DFT results

With PBEsol, we obtain for zinc blende gallium(III) nitride (space group F-43m) a density of 6.117 g/cm3, a mean NN distance of 1.947 angstrom, a cell parameter a of 4.497 angstrom and an average of the 4 shortest interatomic distances from the Ga site of 1.947 angstrom. In experiments on GaN (F-43m), the density is 6.095 g/cm³ (zincblende) and a = 4.52 Å (cubic, 300 K).

Calculations on ZnSnSeTe (space group P3m1) with rVV10 yield a c44 of 6.93 GPa and a Poisson's ratio (Voigt–Reuss–Hill average) of 0.324.

Calculations on Ti2IrAl5 (space group C2/m) with PET-OMat-S (machine-learned potential) yield a lowest optical phonon frequency at Γ (imaginary shown as negative) of 43.88 cm-1.

Calculations on Ga5As2Sb3 (space group I-4m2) (+0.8% uniaxial strain along [110]) with HSE06 yield a computed direct gap Eg,dir of 0.727 eV, an energy relative to the unstrained structure of 0.350 meV/atom and an applied uniaxial stress (σ > 0 for tension) of 0.594 GPa.

With rSCAN, we obtain for MnCr2PbSe6 (space group R3) a computed electronic band gap of 0.00 eV.

With r2SCAN, we obtain for dicobalt nitride (space group Pbcn) an atomic volume of 8.9 Å3/atom. In the lab, Co2N (Pnnm) shows a volume of 9.52 Å³/atom (diffraction).

Calculations on Zr4PtCu (space group I422) (+2% biaxial strain in the (100) plane) with BEEF-vdW yield a density of states N(E) averaged over approximately EF ± 0.2 eV of 1.132 states/eV per atom, an energy relative to the unstrained structure of 5.737 meV/atom and a mean in-plane stress (negative in compression) of 2.273 GPa.

With HSE06, we obtain for Mg3Ag4Al (space group I4/mmm) (on the lattice of Mg3Pd4Al) a density of states N(E) averaged over approximately EF ± 0.2 eV of 0.189 states/eV per atom.

Calculations on MgMoMn2B4 (space group Pmmm) with PBEsol yield a compression modulus of 197 GPa.

With PBEsol, we obtain for Ca2Ni3As (space group R-3m) (+1.2% shear strain between [0001] and [11-20]) a density of states N(E) averaged over approximately EF ± 0.2 eV of 0.551 states/eV per atom, an energy relative to the unstrained structure of 0.251 meV/atom and a τ of 0.426 GPa.

Calculations on Rb2GeBr2I2 (space group I4/mmm) with AM05 (remark: doubtful: it includes the strain energy of another functional's geometry) yield a formation energy from the elements of -1.20 eV per atom.

Calculations on LaPdCuZn (space group R3m) (-1.5% biaxial strain in the (0001) plane, other dimensions held) with mBEEF yield a computed electronic band gap of 0.00 eV.

Calculations on Mn2MoN (space group R3m) (+2% biaxial strain in the (11-20) plane, other dimensions held) with PBEsol yield a density of states N(E) averaged over approximately EF ± 0.2 eV of 1.067 states/eV per atom, a mean magnitude of the group velocity on the Fermi surface of 2.476 10⁵ m/s, a degree of spin polarisation around EF of -10.72 %, a largest local magnetic moment (spin contribution) of 1.326 μB, an energy relative to the unstrained structure of 15.25 meV/atom and a mean in-plane stress (negative in compression) of 10.82 GPa.

Calculations on Ge2SnSiO8 (space group Imm2) with r2SCAN yield a hole effective mass mh* harmonically averaged over directions of 1.338 m₀.

Calculations on cubic quadruple perovskite SrMn7O12 with HSEsol yield a magnetization M of 1.35 μB per atom.

Calculations on Nb2Ru7Co3 (space group Pm) with r2SCAN yield a magnetization M of 0.32 μB per atom.